PBE+D3 predicts that Si2P2O (Cmc21) (remark: doubtful: it includes the strain energy of another functional's geometry) has a formation energy of -0.8 eV/atom.

r2SCAN+rVV10 gives TiW$_{2}$ (I4/mmm) a formation energy of 0.0 eV/atom.

PET-MAD-S 1.6 (machine-learned potential) gives WNbC$_{2}$ (Pmm2) a formation energy of -0.3 eV/atom.

WC gives TiTaCN (P3m1) (remark: doubtful: it includes the strain energy of another functional's geometry) a formation energy of -1.3 eV/atom.

TPSS gives TiNbCN (Pmm2) (remark: doubtful: it includes the strain energy of another functional's geometry) a formation energy of -0.8 eV/atom.

PET-OMat-S (machine-learned potential) gives AgCuSb$_{2}$ (P$\bar{3}$m1) a formation energy of 0.1 eV/atom.

PBEsol gives TiAgMoAl$_{5}$ (P4/mmm) a formation energy of -0.2 eV/atom.

PBEsol gives rock-salt CdTe (Fm-3m) a formation energy of -0.3 eV/atom. In experiments on CdTe (zincblende, F-43m), the formation enthalpy is -22.1 kcal/mol.

PBEsol gives silver subfluoride (Ag$_{2}$F) a formation energy of -0.7 eV/atom. When it is measured, the formation enthalpy is -211 kJ/mol (298.15 K).

PET-OMAD-S (machine-learned potential) gives VTaNbC3 (I4mm) a formation energy of -0.6 eV/atom.

PBE predicts that WGeC2 (P-4m2) has a formation energy of 0.7 eV/atom.

PET-OMAD-S (machine-learned potential) predicts that YCu (Pm$\bar{3}$m) has a formation energy of -0.2 eV/atom. Experiment gives it a formation enthalpy of -39 kJ/mol.

PET-OMAD-S (machine-learned potential) predicts that wurtzite ZnTe (P6$_{3}$mc) has a formation energy of -0.4 eV/atom. Measurements on ZnTe (F-43m) find a formation enthalpy of -30 kcal/mol (298 K).

PBE+D3(BJ) gives NaGe$_{3}$ (Pm$\bar{3}$m) a formation energy of 0.1 eV/atom.

PET-OMAD-S (machine-learned potential) gives CaAuAs (F-43m) a formation energy of -0.7 eV/atom.

PBE predicts that CoAuAl$_{2}$ (Fm$\bar{3}$m) has a formation energy of -0.3 eV/atom.